{"formula": "CaLi4Sb2", "sg": "No. 166", "xc": "MS-PBEl", "volume [Å3/atom]": 22.3}
{"formula": "AuNi4", "sg": "No. 166", "case": "at 4 gigapascals", "xc": "HSEsol", "remark": "doubtful: the cell isn't fully relaxed", "volume [Å3/atom]": 12.1}
{"formula": "Al5Ni", "sg": "No. 123", "xc": "PBEsol", "volume [Å3/atom]": 14.7}
{"formula": "In4AuCu", "sg": "I422", "xc": "AM05", "volume [Å3/atom]": 20.7}
{"formula": "CaO6SrTi2", "sg": "No. 26", "xc": "rigid-ion Morse (force field)", "volume [Å3/atom]": 11.7}
{"formula": "fct CoPt", "case": "under uniaxial strain of -2% in the [001] direction", "xc": "PBEsol", "volume [Å3/atom]": 12.9, "experiment": "unstrained CoPt (P4/mmm): volume 13.34 Å³/atom (diffraction)"}
{"formula": "Sb", "sg": "No. 12", "xc": "LDA", "volume [Å3/atom]": 29.4, "experiment": "Sb (R-3m): volume 30.20 Å³/atom (diffraction)"}
{"formula": "VZnBr4", "sg": "C2/m", "xc": "HSE06+D3(BJ)", "remark": "not the ground state", "volume [Å3/atom]": 24.4}